First-principles data

Rb2PdC2 (P-3m1) by GW (G₀W₀@PBE) => calculated band gap 2.1 eV [experiment: optical gap = 2.77 eV (at the absorption edge's inflection point, at an unstated temperature, by diffuse reflectance, on a powder)]
Sc2InBN4 (R-3m) by PBEsol (remark: doubtful: the cell is unstable against strain in DFT) => elastic constant C11 10.58 GPa, elastic constant C12 532.3 GPa, elastic constant C13 122.4 GPa, elastic constant C33 403.4 GPa, elastic constant C44 6.82 GPa
GeSi2O6 (C2), +1.5% (100) biaxial strain by SevenNet-0+D3(BJ) (machine-learned potential) => energy relative to the unstrained cell 1.580 meV/atom, mean in-plane stress, positive in tension 1.309 GPa
GeSi3 (R3m), +2.4% biaxial strain in the (0001) plane by PBEsol (remark: without LO-TO splitting) => highest zone-center phonon frequency 473 cm⁻¹ [experiment: Si0.75Ge0.25 (diamond-type random alloy, Fd-3m): highest zone-centre phonon = 502 cm⁻¹ (film, 300 K, Raman scattering)]
Mg2Zn (I4/mmm) by PBE => calculated band gap 0.0 eV
WMo3S6Se2 (Cm) by GFN1-xTB (tight binding) (remark: doubtful: it relaxed to a cell whose proportions differ from the given one's by over 8%) => calculated band gap 1.1 eV
LiInTe2 (P3m1) by PET-MAD-S 1.6 (machine-learned potential) => volume 33 Å³ per atom
In2AlGaP3As (Amm2) by PET-OMat-S+D3(BJ) (machine-learned potential) => volume 23 Å³ per atom
V3Cu3AlO8 (C2/m) by r2SCAN => net magnetic moment 0.1 μB per atom
BiVS4 (P-6m2), FM ordering by MS2 => calculated band gap 0.0 eV
KInBrI (R3m), at 1.5 GPa by PET-OMAD-S (machine-learned potential) => volume 35 Å³ per atom
BaSrTi2O6 (BST50) (Fm-3m) by PBEsol => shear modulus (Hill average) 117.0 GPa, Young's modulus (Hill average) 289.1 GPa, elastic constant C11 332.6 GPa, elastic constant C12 107.2 GPa, elastic constant C44 119.9 GPa